DFT results

* trigonal RuMo₄Ni in P3m1, no. 156, at a pressure of 5 GPa: r2SCAN relative change in volume ΔV/V0 -1.846 %
* trigonal B₆P₂AsSb₃ in P3m1, no. 156: PBEsol (remark: without LO-TO splitting) highest phonon wavenumber at q = 0 (without LO–TO splitting) 749 1/cm
* FeGaI6 in Cm, at 0.5 GPa: HSE06+D3 total magnetic moment per atom 0.6 μ_B/atom
* orthorhombic W₂CoAg in Pmm2, no. 25, at a pressure of 4 GPa: PBEsol cell volume per atom 14 Å3/atom
* trigonal CuAu₂In₂ in P3̄m1, no. 164: HSE06 (remark: doubtful: it includes the strain energy of another functional's geometry) ΔHf -0.2 eV/atom
* rhombohedral CdMnTe₂ in R3m, no. 160: PBE0 (remark: not the ground state) maximum spin magnetic moment on a single atom 4.528 Bohr magnetons
* orthorhombic Lu₂Sc₆SbAs₇ in Imm2, no. 44, under uniaxial strain of +2% in the [010] direction, other dimensions fixed: r2SCAN strain energy Es 4.369 meV atom⁻¹, uniaxial stress (+ tensile, − compressive) 3.325 GPa
* hexagonal CaMgGe in P6̄2m, no. 189: PET-OMat-S (machine-learned potential) ΔHf -0.6 eV/atom
* hexagonal Nb₆FeBi₂ in P6̄2m, no. 189: r²SCAN+rVV10 average DOS within approximately ±0.2 eV of the Fermi level 0.717 states/eV per atom
* monoclinic In₃TiSn₂O₆ in C2/c, no. 15: PBEsol cell volume per atom 15 Å3/atom
* tetragonal FeCo₂Al₄ in I4/mmm, no. 139: WC average DOS within approximately ±0.2 eV of the Fermi level 0.475 states/eV per atom, maximum spin magnetic moment on a single atom 0.000 Bohr magnetons
* CaSi2 in I41/amd: optB88-vdW+SOC average DOS within approximately ±0.2 eV of the Fermi level 0.261 states/eV per atom
* Zr4TiAl3 in Fmmm: r2SCAN length of lattice vector a 6.301 angstrom, lattice constant b 7.842 angstrom, length of lattice vector c 12.73 angstrom, ρ 5.215 g/cm³, average nearest-neighbor distance 2.942 angstrom
* rhombohedral In₂Al₅Sb₆As in R3m, no. 160: PBEsol R at 589 nm 43.36 %, real refractive index (589 nm) 4.512, extinction coefficient k at 589 nm 1.218, real refractive index (193 nm) 0.776, extinction coefficient k at 193 nm 2.151
* Sr3Sc2O5Te in P4/mmm: HSE06 computed bandgap 3.2 eV
* Cs2NiIClBr2 in Pm: PBEsol lowest optical phonon frequency at Γ (imaginary shown as negative) 46.04 1/cm
* monoclinic CsSiH in P2₁/m, no. 11: PBEsol ρ 3.511 g/cm³, average nearest-neighbor distance 1.977 angstrom, length of lattice vector a 5.340 angstrom, lattice constant b 4.030 angstrom, length of lattice vector c 7.523 angstrom, lattice parameter β (conventional cell) 108.8 deg
* rhombohedral Mo₃AsP₂ in R32, no. 155, R32 configuration, 58% heteroatomic pairs: PET-MAD-S 1.6 (machine-learned potential) ΔHf -0.5 eV/atom
* HfCr2N in Cmmm: mBEEF average DOS within approximately ±0.2 eV of the Fermi level 0.836 states/eV per atom, mean Fermi velocity ⟨vF⟩ 2.407 10⁵ m/s
* tetragonal SrY₃Mg₄ in P4/mmm, no. 123: PET-OMat-S (machine-learned potential) ΔHf -0.1 eV/atom
* monoclinic BaSrNi₂Sn₂ in Cm, no. 8, +0.75% biaxial strain parallel to (001): PBEsol cell volume per atom 25 Å3/atom
* Ni2Cu2Sn3 in Amm2: PBEsol ΔHf 0.0 eV/atom
* Sr4Ca2SnGeTe8 in C2/m: r2SCAN length of lattice vector a 15.97 angstrom, lattice constant b 9.202 angstrom, length of lattice vector c 9.229 angstrom, ρ 4.928 g/cm³, average nearest-neighbor distance 3.205 angstrom, lattice parameter β (conventional cell) 125.3 deg
* rhombohedral IrNiSi₄ in R3̄m, no. 166: WC computed bandgap 0.0 eV
* C5H5BrClN in Pca21, at 1 GPa: PET-OMat-S+D3(BJ) (machine-learned potential) cell volume per atom 12 Å3/atom; vs expt.: C5H5BrClN (Pca21) at ambient pressure: volume 12.89 Å³/atom (297 K, diffraction)
* tetragonal MnPtPd₂ in P4/mmm, no. 123: PBEsol ΔHf -0.2 eV/atom
* Na3YCl6 in R-3: PET-OMAD-S+D3(BJ) (machine-learned potential) ΔHf -2.1 eV/atom
* Hf3NbCN3 in Amm2: WC (remark: doubtful: it includes the strain energy of another functional's geometry) ΔHf -1.8 eV/atom
* cubic ordered Mo₃As₀.₇₅P₀.₂₅ in Fm3̄, no. 202: BLYP computed bandgap 0.0 eV
* zinc-blende cadmium(II) selenide: rSCAN (remark: doubtful: it includes the strain energy of another functional's geometry) ΔHf -0.7 eV/atom; vs expt.: CdSe (wurtzite, P63mc): formation enthalpy -34.6 kcal/mol (298 K)
* monoclinic WMoRuCo₅ in C2, no. 5, under uniaxial strain of -2.4% in the [010] direction, other dimensions fixed: PET-OMat-S (machine-learned potential) strain energy Es 10.33 meV atom⁻¹, uniaxial stress (+ tensile, − compressive) -11.75 GPa
* Pd5NiGe4 in Pm, +0.75% uniaxial strain along [100]: MACE-MPA-0 (machine-learned potential) cell volume per atom 16 Å3/atom